Task: estimate the r2SCAN+D3(BJ) result for 3R-gallium(II) selenide.
Answer: V/N 24.5 Å³ per atom
Experimentally, GaSe (P63/mmc) has a volume of 24.13 Å³/atom (diffraction).

Q: What does r2SCAN meta-GGA give for orthorhombic strontium lead hafnium oxide SrPbHf2O6 [Imm2] (remark: without LO-TO splitting)?
A: The maximum zone-center phonon frequency (no LO-TO splitting) is 824 cm⁻¹.

Q: What does r2SCAN+SOC give for tetragonal Ta-In compound Ta3In [P4/mmm]?
A: The V/N is 18.7 Å³ per atom.

Task: estimate the PET-OMat-S (machine-learned potential) result for rhombohedral magnesium metasilicate [R32].
Answer: G_VRH 117.4 GPa, Young's modulus (Voigt–Reuss–Hill average) 294.9 GPa, C11 350.8 GPa, C12 144.3 GPa, C13 99.97 GPa and C33 428.3 GPa
Measurements on MgSiO3 (perovskite, Pnma) find a shear modulus of 184 GPa (isotropic aggregate value). Measurements on MgSiO3 (phase not stated) find a Young's modulus of 90 GPa (ceramic).

Task: estimate the mTASK result for monoclinic yttrium scandium indium sulfide YSc2In3S6 [C2/m].
Answer: computed direct band gap 2.123 eV

Q: What does r2SCAN meta-GGA give for tetragonal yttrium scandium vanadium oxide YScV2O8 [I-4] (remark: without LO-TO splitting)?
A: The maximum zone-center phonon frequency (no LO-TO splitting) is 842 cm⁻¹.

Q: What does DFT (PBEsol) give for 3C-silicon carbide ((111) in-plane biaxial strain of +4.5%)?
A: The computed direct band gap is 3.997 eV.
Experiment gives unstrained SiC (3C, F-43m) a smallest direct gap of 6.0 eV (298 K).

Task: estimate the r2SCAN meta-GGA result for V2Co3Ni [Cmmm].
Answer: first-shell Ni bond distance (max.) 2.482 Å